Calculated properties

As measured, Li2CO3 (C2/c) has a volume of 9.88 Å³/atom (diffraction). Calculations on Li2CO3 (Cmc21) with r2SCAN yield a volume of 9.4 Å³ per atom. Calculations on Ga$_{3}$LiMg$_{2}$ (Cmmm) with r2SCAN yield a volume of 17.3 Å³ per atom.